Computed values

HSE06+BSE run on Cd1 N2 Si1 [I-42d, no. 122], biaxially strained by +2.4% in the (001) plane, cell otherwise fixed finished: n_BSE(589 nm) = 2.447
r2SCAN meta-GGA run on F6 Mn1 Na2 [P-31m, no. 162], opposite spins on successive (10-10) layers finished: magnetic moment per atom = 0.00 μ_B/atom
SOGGA run on LaY2Fe9 [R-3m] (remark: doubtful: it includes the strain energy of another functional's geometry) finished: formation energy = 0.01 eV/atom
r²SCAN+rVV10 run on Mn1 Ni1 P1 [P4/nmm, no. 129] (remark: doubtful) finished: mean atomic volume = 12.0 Å^3/atom
GGA-PBEsol run on Al5 As2 N3 [R3m, no. 160] (remark: doubtful: this method may have relaxed the cell to another structure than the given one) finished: average DOS within approximately ±0.2 eV of the Fermi level = 0.294 states/eV per atom
HSE06+D3 run on S3 Zr1 [Cmcm, no. 63], under 4.5 GPa finished: mean atomic volume = 19.4 Å^3/atom
DFT-LDA run on Ruddlesden-Popper Ba2SnO4 [I4/mmm], +2% uniaxial strain along [110] finished: mean atomic volume = 16.0 Å^3/atom; vs measured: unstrained Ba2SnO4 (I4/mmm): volume = 16.17 Å³/atom (diffraction)
GGA-PBEsol run on Cd1 Hg2 S6 Zn3 [P1, no. 1] finished: G_VRH = 23.82 GPa, Young's modulus E in the Hill approximation = 64.05 GPa, Poisson's ratio ν_H in the Hill approximation = 0.345, isotropic aggregate V_P = 4.201 km/s, transverse elastic wave velocity in the polycrystal = 2.045 km/s
optB88-vdW run on HgCd4S5 [I-4] finished: CBM effective mass = 0.09 m0
r2SCAN meta-GGA run on Pt5SnSb [P4/mmm], at 6 GPa finished: cell parameter a = 3.971 Å, length of lattice vector c = 7.608 Å, theoretical density = 16.83 g/cm³, mean nearest-neighbour distance = 2.707 Å, shortest Sn–neighbor distance in the first coordination shell = 2.808 Å, first-shell Sn bond distance (max.) = 2.835 Å
MACE-MPA-0 (machine-learned potential) run on Co7 Pd1 [P-6m2, no. 187] finished: formation energy = 0.05 eV/atom
r2SCAN meta-GGA run on ordered Ti0.5Zr0.5O2 [C2/m, no. 12], +3% axial strain in the [001] direction finished: cell parameter a = 12.63 Å, lattice parameter b = 3.843 Å, length of lattice vector c = 7.021 Å, theoretical density = 4.166 g/cm³, mean nearest-neighbour distance = 1.916 Å, shortest Ti–neighbor distance in the first coordination shell = 1.837 Å; vs measured: unstrained Ti0.5Zr0.5O2 (orthorhombic, Pbcn): density = 5.15 g/cm³ (theoretical density from unit cell)